DFT results

SnMg₂S₃ [P3̄m1] by PBEsol => conduction-band effective mass 0.38 mₑ
Co3NiCu4 [C2], -1% biaxial strain in the (100) plane by PBEsol => density of states within about 0.2 eV of the Fermi energy 1.033 states/eV per atom, DOS spin polarization near EF -67.96 %, largest on-site spin moment 1.555 Bohr magnetons, strain energy 2.929 meV per atom, average of the two in-plane principal stresses (tension taken as positive) -4.285 GPa
K₂ClI [P4/mmm], at the lattice parameters of Tl₂ClI by r2SCAN => lowest q = 0 optical phonon frequency ν_opt (minus sign if imaginary) 37.98 1/cm, average high-frequency dielectric constant 2.452, long-wavelength index of refraction (isotropic average) 1.566, birefringence (ne − no) -0.010
ScIn2GaN4 [P3m1], +2.4% biaxial strain in the (0001) plane, other dimensions held by HSE06 => calculated minimum vertical band gap 1.632 eV
Ti₂PbSrO₆ [P4mm] by PBEsol => lowest q = 0 optical phonon frequency ν_opt (minus sign if imaginary) 18.74 1/cm, average high-frequency dielectric constant 6.814, long-wavelength index of refraction (isotropic average) 2.610, birefringence (ne − no) -0.120; vs expt.: Pb0.5Sr0.5TiO3 (alloy): refractive index = 2.27 (film, at 532 nm)
wurtzite InP [P63mc], +2% biaxial strain in the (0001) plane by PBEsol => atomic volume 26 Å³ per atom; vs expt.: unstrained InP (F-43m): volume = 25.41 Å³/atom (diffraction)
V₂Se₅ [I4/mmm], external pressure of 1.5 GPa by PBEsol => dilatation ΔV/V -3.181 %
AlGa₃In₂As₆ [Cm], [100] axis strained uniaxially by +2% by PBEsol => lattice parameter a 13.90 Å, cell length b 4.094 Å, lattice parameter c 11.59 Å, mass per unit volume 5.114 g/cm3, avg. NN distance rNN 2.490 Å, shortest center-to-vertex distance in the As coordination polyhedron 2.437 Å
NiAs-type SnPt, +2% uniaxial deformation along [112̄0], cell otherwise fixed by r2SCAN (remark: doubtful: it includes the strain energy of another functional's geometry) => strain energy 14.26 meV per atom
MnO₂ [Fd3̄m] by PBE => net spin moment 1.0 Bohr magnetons per atom
BiIn₃ [Fm3̄m] by PBEsol => atomic volume 28 Å³ per atom
GaInPSb [R3m] by r2SCAN => K0 60 GPa